{"compound": "LuAgSn2", "space_group": "P4/mmm", "method": "DFT-r2SCAN", "volume [Å³/atom]": 22.6}
{"compound": "lithium ytterbium oxide (LiYbO2)", "space_group": "C2/m", "method": "DFT-r2SCAN", "volume [Å³/atom]": 11.9}
{"compound": "ZnNiO2", "space_group": "I41/amd", "method": "DFT-r2SCAN", "volume [Å³/atom]": 9.4}
{"compound": "BaPbF6", "space_group": "R-3m", "method": "DFT-HSE06", "volume [Å³/atom]": 16.2, "experiment": "volume 15.08 Å³/atom (diffraction)"}
{"compound": "Al4SiAs2S", "space_group": "I-42m", "method": "HSE06+D3", "volume [Å³/atom]": 21.5}
{"compound": "Ta4WOsB4", "space_group": "P4/m", "method": "DFT-PBE", "volume [Å³/atom]": 12.2}
{"compound": "rubidium germanium chloride (RbGeCl3)", "space_group": "Pc", "method": "r2SCAN+rVV10", "volume [Å³/atom]": 30.0, "experiment": "RbGeCl3 (P21/m): volume 30.86 Å³/atom (diffraction)"}
{"compound": "Cu2CoMnS4", "space_group": "I-42m", "method": "DFT-r2SCAN", "volume [Å³/atom]": 18.1}
{"compound": "MgInF3", "space_group": "R-3", "method": "r2SCAN+rVV10", "volume [Å³/atom]": 16.1}
{"compound": "LiOsMoO6", "space_group": "P1", "method": "DFT-r2SCAN", "volume [Å³/atom]": 12.1}
{"compound": "K2NbVF6", "space_group": "Fm-3m", "method": "DFT-PBE", "volume [Å³/atom]": 15.7}
{"compound": "K2NbO3F", "space_group": "I4mm", "method": "DFT-r2SCAN", "volume [Å³/atom]": 15.3}
{"compound": "Ba3PdPt5", "space_group": "P-3m1", "method": "DFT-r2SCAN", "volume [Å³/atom]": 21.3}
{"compound": "RbPbF3", "space_group": "I4/mcm", "method": "HSEsol", "volume [Å³/atom]": 20.6}
{"compound": "Ra3CoO5", "space_group": "R3c", "method": "r2SCAN+U", "volume [Å³/atom]": 19.4}
{"compound": "V2SiB2", "space_group": "Pmmn", "system": "no spin", "method": "DFT-PBE", "volume [Å³/atom]": 9.7}